DFT results

crystal  symmetry  system  observed  method  remark  result
Zn3Cu2Sc3  P-62m, no. 189  -  -  r2SCAN+D3(BJ)-ATM  -  density of states within about 0.4 eV of the Fermi level 0.728 states/eV per atom
Cu2Mg5Ca  Immm, no. 71  -  -  hybrid DFT (HSE06)  -  calculated band gap 0.00 eV
AlZn2Pt5  Pbam, no. 55  -  -  DFT-PBEsol  -  calculated band gap 0.00 eV
Al3PdY3Si2  P-62m, no. 189  (10-10) slab, film thickness 17.8 Å  -  hybrid DFT (HSE06)  -  calculated band gap 0.00 eV
PtSnTiS6  R3, no. 146  two-dimensional structure, 4L  -  r2SCAN+rVV10  doubtful: the cells may differ in a second way, such as a distortion that only some of them made, so their differences needn't come from the stated change  calculated smallest direct gap 1.030 eV
Ag6RbCsTeS3  Cm, no. 8  -  -  MACE-MPA-0 (machine-learned potential)  -  volume 33.5 Å³ per atom
CsMg4As3  P4/mmm  -  -  DFT (r2SCAN)  -  lattice constant a 4.469 Å; lattice constant c 10.82 Å
Sc3As2Se  Immm, no. 71  (010) slab, film thickness 10.8 Å  -  hybrid DFT (HSE06)  doubtful: it includes the strain energy of another functional's geometry  surface energy 0.62 J/m²
Zr6AuSn2  P31m  neutral Sn interstitial, 27-atom cell, from the pure elements  -  DFT-PBEsol  -  formation energy 2.00 eV
AlRu2P  Cmcm, no. 63  (100) slab, film thickness 7.7 Å  -  PET-MAD-S 1.6 (machine-learned potential)  -  surface energy 2.23 J/m²
Mg9Si5  P63/m, no. 176  -  -  rSCAN  -  density of states within about 0.4 eV of the Fermi level 0.073 states/eV per atom
ZnMgO2  P4/nmm, no. 129  (100) slab, film thickness 6.0 Å  Mg0.5Zn0.5O (alloy): band gap = 4.5 eV (film, metastable solid solution)  HISS  -  calculated band gap 3.19 eV
φ-In2Ag  -  cobalt substituting for indium (Co_In), 1 out of 16  -  DFT (r2SCAN)  -  lattice constant a 6.900 Å; lattice constant c 5.620 Å; mean distance from the doped site to its 15 nearest neighbours 3.383 Å; change in volume per atom -0.844 %
InTe-II  -  gold substituting for indium (Au_In), 1 out of 16  -  SevenNet-l3i5 (machine-learned potential)  -  substitution energy 0.68 eV
Sr2NaKCl6  R3, no. 146  barium substituting for potassium (Ba_K), 1 out of 4  -  PET-OMat-S (machine-learned potential)  -  substitution energy -0.56 eV
Zn3Hg3Se4Te2  Cm, no. 8  neutral tellurium vacancy (V_Te) (next to 2 Hg and 2 Zn), simulation box of 36 atoms  -  HSE12  -  calculated widest gap near the Fermi level 1.929 eV; calculated gap between filled and empty levels 1.929 eV
Al3PdHf2  P63/mmc, no. 194  tin substituting for aluminum (Sn_Al), 1 out of 18  -  hybrid DFT (HSE06)  -  density of states within about 0.4 eV of the Fermi level 0.587 states/eV per atom
Pd4As  P-421c, no. 114  (001) slab, film thickness 5.7 Å  -  HSEsol  -  density of states within about 0.2 eV of the Fermi level 0.348 states/eV per atom
Na3MgHP2O8  P-1  -  -  hybrid DFT (HSE06)  -  calculated widest gap near the Fermi level 6.935 eV; calculated gap between filled and empty levels 6.935 eV
Ge2Si  I41/amd, no. 141  (101) slab, hydrogen-terminated film, 11.6 Å thick  -  AM05  -  ionization energy 4.25 eV
Y3Sb2S  P-3m1  Pb substituting for Sb, 1 in 8  -  hybrid DFT (HSE06)  -  density of states within about 0.4 eV of the Fermi level 0.234 states/eV per atom
SnLa4AsS2  P2/m, no. 10  phosphorus substituting for arsenic (P_As), 1 out of 4  -  r2SCAN+SOC  doubtful: it includes the strain energy of another functional's geometry  substitution energy 0.05 eV
LiO  P-6m2, no. 187  (11-20) slab, film thickness 4.7 Å  bulk LiO (P63/mmc): optical gap = 3.0 eV (powder, 295 K, UV/Vis diffuse reflectance)  hybrid DFT (HSE06)  -  calculated smallest direct gap 3.443 eV
Ag12InAu3  Fmm2  -  -  DFT (r2SCAN)  -  calculated band gap 0.00 eV
CoHfGe  Pnma, no. 62  (100) slab, film thickness 6.4 Å  -  hybrid DFT (HSE06)  -  density of states within about 0.2 eV of the Fermi level 0.391 states/eV per atom
MgSiO3 post-perovskite  Cmcm  C substituting for Si, 1 in 6  -  DFT-PBEsol  -  lattice constant a 2.712 Å; lattice constant b 9.263 Å; lattice constant c 6.868 Å; mean distance from the doped site to its 6 nearest neighbours 1.931 Å; change in volume per atom 5.454 %
Ta2MoAlN2  P21/m  neutral N vacancy (next to 1 Mo and 5 Ta), 24-atom cell, from the pure elements  -  DFT (r2SCAN)  -  formation energy 2.64 eV
EuC2  I4/mmm, no. 139  (100) slab, film thickness 5.7 Å  -  DFT (r2SCAN)  -  density of states within about 0.2 eV of the Fermi level 0.832 states/eV per atom; spin polarisation near the Fermi level 83.43 %; largest spin moment on one atom 6.780 μB
Zn4Mg2S5Te  P3, no. 143  neutral zinc vacancy (V_Zn) (next to 4 S), supercell size: 36 atoms, reference: pure elements  -  r2SCAN+D3(BJ)-ATM  doubtful: it includes the strain energy of another functional's geometry  formation energy 4.75 eV
NiPdGe  P4/nmm, no. 129  magnesium substituting for nickel (Mg_Ni), 1 out of 8  -  r2SCAN+rVV10  -  substitution energy 1.57 eV
Mo2Ta5  R-3m, no. 166  (0001) slab, film thickness 19.5 Å  -  HISS  -  calculated band gap 0.00 eV
SnPbMgSe3  P3m1, no. 156  (11-20) slab, film thickness 4.1 Å  -  HISS  -  electron affinity 2.91 eV